When rock-salt hafnium mononitride is calculated with r²SCANh, the bulk modulus is 290 GPa. In the lab, it shows a bulk modulus of 306 GPa (rock salt).

When orthorhombic lithium metagermanate (Cmc21) is calculated with vdW-DF2, the volume is 11.3 Å³ per atom. Measurements on it find a volume of 10.66 Å³/atom (diffraction).

We ran optB88-vdW on monoclinic tantalum pentachloride (C2/m) and found that its volume is 26.3 Å³ per atom. Experiment gives TaCl5 (C2/m) a volume of 26.38 Å³/atom (193 K, diffraction).

We ran RPBE on β-sodium ferrite and found that its formation energy is -1.45 eV per atom. In the lab, NaFeO2 (Pna21) shows a formation enthalpy of -698.3 kJ/mol (orthorhombic, 298 K).